First-principles data

With DFT (r2SCAN), we obtain for monoclinic CsNaS2Zn [#15] a unit cell dimension a of 7.696 Å, a lattice parameter b of 12.29 Å, a lattice constant c of 6.380 Å, a crystal density of 3.601 g/cc, a nearest-neighbor distance averaged over all atoms of 2.664 Å and a conventional unit-cell parameter β of 119.2 deg. Calculations on Mg3Sc4Cu [P4/mmm] with hybrid DFT (HSE06) (remark: without LO-TO splitting) yield a highest-frequency Γ mode without LO–TO splitting of 265 cm-1. Calculations on cubic Ni4ScZn [#216] with N12 yield an average DOS within approximately ±0.2 eV of the Fermi level of 0.627 states/eV per atom. With hybrid DFT (HSE06), we obtain for Cd3HgTe4 [R3m] (at 0.5 GPa) a lowest optical-branch frequency at the BZ center (negative for an imaginary mode) of 21.48 cm-1. Calculations on orthorhombic IrLaSr [#63] (on the lattice of SrLaCo) with DFT-PBEsol yield a nearest-neighbor distance averaged over all atoms of 2.975 Å and a mean Ir-site bond distance (CN = 2) of 2.818 Å. Calculations on tetragonal AgCuZn4 [#123] with hybrid DFT (HSE06) yield a calculated band gap of 0.00 eV. With r2SCAN+D3(BJ), we obtain for tetragonal Na2O4Te [#139] an average volume per atom of 12.8 Å^3/atom. In the lab, Na2O4Te (Pbcn) shows a volume of 13.22 Å³/atom (diffraction). With hybrid DFT (HSE06), we obtain for orthorhombic Ru2Ta [#65] a lowest optical-branch frequency at the BZ center (negative for an imaginary mode) of 93.89 cm-1. Calculations on Ni2AuZn [Cmmm] with hybrid DFT (HSE06) yield an average volume per atom of 13.0 Å^3/atom. Calculations on tetragonal Au8NiPt [#83] with hybrid DFT (HSE06) yield an E_form of 0.05 eV per atom. Calculations on chalcopyrite CuInSe2 (-0.8% uniaxial strain along [110]) with DFT (r2SCAN) yield a lowest optical-branch frequency at the BZ center (negative for an imaginary mode) of 57.75 cm-1, an average lattice thermal conductivity at room temperature of 7.639 W/m·K, a lattice contribution to the thermal conductivity normal to the c axis at room temperature of 7.595 W/m·K, a c-axis phonon thermal conductivity κ_ph at room temperature of 7.727 W/m·K and a mean phonon thermal conductivity κ_ph at room temperature, excluding phonon-isotope scattering of 7.682 W/m·K. When unstrained CuInSe2 (I-42d) is measured, the thermal conductivity is 0.086 W/(cm K) (273 K). When unstrained CuInSe2 (chalcopyrite, I-42d) is measured, the thermal conductivity is 8.6 W/(m K). Calculations on monoclinic CNS2Y4 [#10] with LAK yield an average DOS within approximately ±0.2 eV of the Fermi level of 0.226 states/eV per atom. Calculations on monoclinic BrTeTl3 [#12] with DFT-PBEsol (remark: without LO-TO splitting) yield a highest-frequency Γ mode without LO–TO splitting of 106 cm-1. Calculations on trigonal As2Ga3InP2 [#156] (at 2 GPa) with optB88-vdW yield a calculated lowest direct bandgap of 0.289 eV. With MACE-MPA-0 (machine-learned potential), we obtain for orthorhombic CdCu2HfSe2Te2 [#42] an average volume per atom of 28.0 Å^3/atom. With DFT (r2SCAN), we obtain for Sr3Ti2ZrO9 [P-3m1] (-1.2% biaxial strain in the (0001) plane) a strain-induced change in total energy of 4.024 meV/atom and an average in-plane stress (tensile positive) of -4.292 GPa. With hybrid DFT (HSE06), we obtain for tetragonal HfPdSc2 [#123] (on the lattice of Sc2HfCu) an average DOS within approximately ±0.2 eV of the Fermi level of 0.840 states/eV per atom and a mean magnitude of the group velocity on the Fermi surface of 3.569 10⁵ m/s. Calculations on B20 RhSi with DFT (r2SCAN) yield an incompressibility of 246 GPa. Calculations on rhombohedral AsB4PSb2 [#160] (+1% uniaxial strain along [11-20], other dimensions held) with DFT (r2SCAN) (remark: without LO-TO splitting) yield a highest-frequency Γ mode without LO–TO splitting of 754 cm-1. Calculations on tetragonal AgInO4Sn [#82] with DFT-PBEsol yield a lowest optical-branch frequency at the BZ center (negative for an imaginary mode) of 33.88 cm-1. Calculations on rhombohedral AuLaO2 [#166] (at 8 GPa) with DFT (r2SCAN) yield a unit cell dimension a of 3.779 Å, a lattice constant c of 17.61 Å, a crystal density of 8.416 g/cc, a nearest-neighbor distance averaged over all atoms of 2.076 Å, a smallest first-neighbour distance of lanthanum of 2.384 Å and a distance from lanthanum to the furthest atom in its first coordination sphere of 2.384 Å. With rVV10, we obtain for monoclinic HfS2Te2Zr [#8] an E_form of -1.25 eV per atom. Calculations on AgBS2 [I-42d] (-2% biaxial strain in the (001) plane) with hybrid DFT (HSE06) yield a calculated lowest direct bandgap of 3.178 eV. Calculations on monoclinic BiSbTe5 [#8] with HSE06+D3(BJ) yield a calculated band gap of 0.69 eV.